- ZrCuTeO₆ [No. 102]: SevenNet-0+D3(BJ) (machine-learned potential) elastic constant C11 189.2 GPa, elastic constant C12 127.0 GPa, elastic constant C13 137.5 GPa, elastic constant C33 277.8 GPa, elastic constant C44 -7.44 GPa
- CoSO4 [Cmcm], +2.4% biaxial strain in the (100) plane: r²SCAN lattice constant a 5.112 Å, lattice constant b 8.048 Å, lattice constant c 6.654 Å, density 3.760 g/cm³, mean distance to the nearest neighbour 1.563 Å, shortest distance from S to its first shell of neighbours 1.459 Å [measured: CoSO4 (Cmcm): a = 5.198 Å (298 K, powder X-ray diffraction, on the paper's own axes); unstrained CoSO4 (α, Cmcm): density = 3.86 g/cm³ (298 K, crystallographic)]
- InSbSeTe2, sheet, on the lattice of BiSbSeTe2: TPSS electron affinity 5.0 eV
- AgRhBaAs₂ [No. 119], -1.5% biaxial strain in the (001) plane: PBE lattice constant a 4.363 Å, lattice constant c 12.02 Å, density 7.225 g/cm³, mean distance to the nearest neighbour 2.756 Å, shortest distance from As to its first shell of neighbours 2.571 Å, longest distance from As to its first shell of neighbours 2.571 Å
- ordered Hf₀.₅Zr₀.₅C [No. 123], +1% uniaxial strain along [001], other dimensions held: PBE calculated band gap 0.0 eV
- MoWZr₂N₄ [No. 8]: r²SCAN volume 11 Å³ per atom
- Pb3ZnO4 [Cm], on the lattice of Sn3ZnO4: HSE06@PBE calculated smallest direct gap 1.673 eV
- AgLi₂SbBr₆ [No. 225]: SevenNet-l3i5 (machine-learned potential) formation energy -0.7 eV per atom
- Ga₃InTeSe₃ [No. 156], -1.6% biaxial strain in the (0001) plane: PBE+D3(BJ) hole mass (harmonic mean over directions) 0.225 m_e
- GaAlAs2 [P3m1]: LDA shear modulus (Hill average) 43.13 GPa, Young's modulus (Hill average) 108.4 GPa, elastic constant C11 137.8 GPa, elastic constant C12 48.81 GPa, elastic constant C13 33.49 GPa
- TiSSe [No. 156]: LDA (remark: doubtful: it includes the strain energy of another functional's geometry) formation energy -1.4 eV per atom
- NiCu2Zn [P4/mmm]: optB86b-vdW volume 12 Å³ per atom [measured: volume = 12.01 Å³/atom (diffraction)]
- Al₈Cu₂PtRu [No. 5], -0.5% biaxial strain in the (001) plane: PBE density of states within about 0.4 eV of the Fermi level 0.452 states/eV per atom, energy relative to the unstrained cell 0.332 meV/atom, mean in-plane stress, positive in tension -0.621 GPa
- Y₃Na₃Se₅S [No. 8]: rSCAN calculated band gap 2.3 eV
- Sn₂ZnCuO₆ [No. 146]: PBE volume 12 Å³ per atom
- Al₂B₃N₄P [No. 44], +1.12% shear strain between [001] and [100]: PBE+D3 hole mass (harmonic mean over directions) 0.425 m_e
- La2CdSnO6 [P21/c]: PBE0@PBE calculated band gap 3.5 eV
- Nb₂TaCaO₆ [No. 8], on the lattice of BaTaNb2O6: MS2 (remark: doubtful) density of states within about 0.2 eV of the Fermi level 0.286 states/eV per atom
- aluminum nitride, -2.4% uniaxial strain along [11-20], other dimensions held: PBEsol mean distance to the nearest neighbour 1.873 Å, shortest distance from N to its first shell of neighbours 1.873 Å, longest distance from N to its first shell of neighbours 1.893 Å
- ordered W₀.₇₅Mo₀.₂₅O₃ [No. 123]: LDA lattice constant a 7.571 Å, lattice constant c 3.786 Å, density 6.423 g/cm³, mean distance to the nearest neighbour 1.891 Å, shortest distance from Mo to its first shell of neighbours 1.887 Å, longest distance from Mo to its first shell of neighbours 1.893 Å
- Co₂Fe₃ [No. 139]: EAM (force field) bulk modulus 184 GPa
- ordered Hf₀.₅Ti₀.₅O₂ [No. 88]: PBEsol density 7.650 g/cm³, mean distance to the nearest neighbour 1.892 Å, lattice constant a 4.933 Å, lattice constant c 10.36 Å, mean distance from the Ti site to its 4 nearest neighbours 1.845 Å [measured: Hf0.5Ti0.5O2 (Pbcn): density = 7.21 g/cm³]
- Mo₄S₄SeTe₃ [No. 8], +1.6% biaxial strain in the (100) plane: SevenNet-l3i5+D3(BJ) (machine-learned potential) energy relative to the unstrained cell 5.514 meV/atom, mean in-plane stress, positive in tension 2.716 GPa
- PbSi₅C₄Ge₂ [No. 25]: PBE density 4.997 g/cm³, mean distance to the nearest neighbour 2.085 Å, lattice constant a 3.442 Å, lattice constant b 3.454 Å, lattice constant c 15.12 Å, mean distance from the Pb site to its 4 nearest neighbours 2.280 Å
- PtCo₃Fe₄ [No. 65], -2% uniaxial strain along [010]: PBEsol volume 12 Å³ per atom
- calcium hydride [No. 136]: PW91 calculated smallest direct gap 2.895 eV
- Si5Ge7 [C2]: r²SCAN density 4.553 g/cm³, mean distance to the nearest neighbour 2.411 Å, lattice constant a 8.261 Å, lattice constant b 8.231 Å, lattice constant c 6.961 Å, β of the conventional cell 90.16 °
- HgAgClBr [No. 156]: PBEsol density 5.889 g/cm³, mean distance to the nearest neighbour 2.637 Å, lattice constant a 4.170 Å, lattice constant c 7.937 Å, mean distance from the Hg site to its 4 nearest neighbours 2.883 Å
- Ba₃B₆Ge₂O₁₆ [No. 2], +2% biaxial strain in the (001) plane, other dimensions held: PBEsol energy relative to the unstrained cell 4.812 meV/atom, mean in-plane stress, positive in tension 3.220 GPa
- Al₂CuNi [No. 123]: PBEsol formation energy -0.5 eV per atom
- CaSnO2 [P4mm]: optB88-vdW (remark: without LO-TO splitting) highest zone-center phonon frequency 431 cm⁻¹
- SbAlNP [No. 156]: LDA formation energy -0.1 eV per atom